| Compound | Space group | Case | Method | Theoretical smallest direct gap [eV] | expt. |
|---|---|---|---|---|---|
| chalcopyrite CdSnP2 | I-42d | - | r2SCAN meta-GGA | 0.787 | band gap = 1.16 eV (300 K, reflectance spectra) |
| MoTe4Br | P-1, #2 | - | r2SCAN meta-GGA | 1.021 | - |
| (11-20) SiGe surface | R-3m, #166 | 5.9 Å film, hydrogen-capped | HSE06@PBE | 2.130 | - |
| Mg3ZnS4 | P4/mmm, #123 | - | HSE06@PBE | 2.757 | - |
| Be3CdS3Se | R3m, #160 | - | DFT (PBE) | 1.052 | - |
| (100) Al2GaAs3 surface | I-4m2, #119 | 6.0 Å film | DFT (PBE) | 0.691 | - |
| Al2PAs | P3m1 | (11-20) surface, 15.7 Å film | HSE06@PBE | 2.343 | - |
| In2S3 | R-3c | (0001) surface, 11.6 Å film | WC | 0.891 | bulk In2S3 (β, I41/amd): smallest direct gap = 2.03 eV (300 K, optical) |
| (100) Hg2MgSeTe2 surface | I-4m2, #119 | 6.9 Å film | HSE06 hybrid DFT | 1.522 | - |
| (110) chalcopyrite CuGaSe2 surface | - | 8.0 Å film | HSE06 hybrid DFT | 2.022 | bulk CuGaSe2 (I-42d): band gap = 1.68 eV (bulk) |
| Sn2GeSeTe2 | P3m1 | (11-20) surface, 6.4 Å film | HSE06@PBE | 0.883 | - |
| PbO | Pmn21, #31 | two-dimensional crystal, 3 layers | HSE06@PBE | 2.811 | bulk PbO (P4/nmm): smallest direct gap = 2.84 eV (300 K, optical absorption) |